Calculated properties

formula & space group & case & method & remark & result & expt. \\
\hline
Au$_{8}$InSn$_{2}$ & C2/m & -2.25% (001) biaxial strain & DFT (LDA) & - & density of states within about 0.4 eV of the Fermi energy 0.335 states/eV per atom & - \\
lithium oxide & P4$_{2}$/mnm & - & DFT-r2SCAN & - & enthalpy of formation -1.97 eV/atom & Li2O (Fm-3m): formation enthalpy -145 kcal/mol \\
rock-salt lead sulfide & - & - & DFT-r2SCAN & - & volume 26.6 A^3/atom & volume 25.86 Å³/atom (120 K, diffraction) \\
Cu2ZnPbS4 & Ama2 & - & TPSS & doubtful: it includes the strain energy of another functional's geometry & enthalpy of formation -0.25 eV/atom & - \\
Pd$_{3}$InSn$_{2}$ & P6/mmm & at the lattice parameters of Ni$_{3}$InSn$_{2}$ & r²SCAN-L & - & density of states within about 0.2 eV of the Fermi energy 0.229 states/eV per atom & - \\
CoPdAu2In & P3m1 & -1% uniaxial strain along [0001] & DFT-HSE06 & - & net magnetization 0.00 μB per atom & - \\
ordered In$_{0.625}$Ga$_{0.375}$As & C2/m & - & DFT-r2SCAN & - & enthalpy of formation -0.10 eV/atom & - \\
H$_{5}$NCl$_{2}$ & Imm2 & +3.6% [010]/[001] shear strain & DFT (LDA) & doubtful & reciprocal of the direction-averaged inverse hole effective mass 1.957 mₑ & - \\
VNi5 & Cmmm & -3% uniaxial strain along [001] & DFT-r2SCAN & - & volume 10.7 A^3/atom & - \\
Pb$_{4}$SbBr$_{5}$ & C2/m & - & DFT-HSE06 & - & m$_{e}$* 0.22 mₑ & - \\
BaYAgSe$_{3}$ & Cmcm & -2% (001) biaxial strain & DFT-PBEsol & - & strain energy E$_{s}$ 7.869 meV per atom; ⟨σ$_{∥}$⟩ (tension positive) -2.380 GPa & - \\
TiCo$_{7}$ & P$\bar{6}$m2 & -1.5% (0001) biaxial strain & SevenNet-0 (machine-learned potential) & - & strain energy E$_{s}$ 5.732 meV per atom; ⟨σ$_{∥}$⟩ (tension positive) -5.709 GPa & - \\
WC-type zirconium monotelluride & - & -2.4% [11$\bar{2}$0] uniaxial strain & DFT-r2SCAN & - & density of states within about 0.2 eV of the Fermi energy 0.134 states/eV per atom; strain energy E$_{s}$ 4.554 meV per atom; applied uniaxial stress (σ > 0 for tension) -2.595 GPa & - \\
ruthenium tetraphosphide & C222$_{1}$ & at the lattice parameters of FeP$_{4}$ & r²SCAN+rVV10 & - & reciprocal of the direction-averaged inverse hole effective mass 0.315 mₑ & - \\
V$_{5}$W$_{3}$Pd$_{4}$ & I4mm & I4mm-ordered, unlike-pair fraction 50% & AM05 & doubtful: it includes the strain energy of another functional's geometry & enthalpy of formation -0.05 eV/atom & - \\
HfNi$_{2}$Si$_{2}$ & I4/mmm & +0.75% [100] uniaxial strain & PBEsol+DMFT & - & largest screened d-shell local moment in the paramagnetic phase 0.058 μB; max. d-shell μ$_{inst}$ 0.963 μB; ratio of the quasiparticle effective mass to the band mass 1.135 & - \\
ordered In$_{0.5}$Ga$_{0.5}$As & R$\bar{3}$m & - & DFT-PBEsol & - & density of states within about 0.2 eV of the Fermi energy 0.537 states/eV per atom; average Fermi velocity 7.952 10⁵ m/s & - \\
TiPdGe & P$\bar{6}$2m & +2.4% [0001] uniaxial strain & DFT-r2SCAN & - & average transverse strain -0.850 % & - \\
Zr9Pd11 & I4/m & at 8 GPa & DFT-PBEsol & - & volume 17.1 A^3/atom & - \\
Li$_{2}$LaNi & Cmcm & - & DFT-r2SCAN & - & density of states within about 0.2 eV of the Fermi energy 0.596 states/eV per atom & - \\
Pb$_{3}$Mn$_{5}$S$_{8}$ & P3m1 & - & DFT-r2SCAN & not the ground state & volume 26.3 A^3/atom & - \\
TiFePd$_{2}$ & I4/mmm & - & DFT (LDA) & - & net magnetization 0.57 μB per atom & - \\
VMnFeGa & F$\bar{4}$3m & ε = +3.6% along [111], all other strain components zero & DFT-PBEsol & - & M$_{orb}$ for the most magnetic atomic species 0.027 μB; strain energy E$_{s}$ 17.46 meV per atom; applied uniaxial stress (σ > 0 for tension) 13.00 GPa & - \\
C$_{34}$H$_{22}$S$_{4}$ & C2/m & - & DFT (LDA) & doubtful: the cell may not be fully relaxed & reciprocal of the direction-averaged inverse hole effective mass 1.484 mₑ & - \\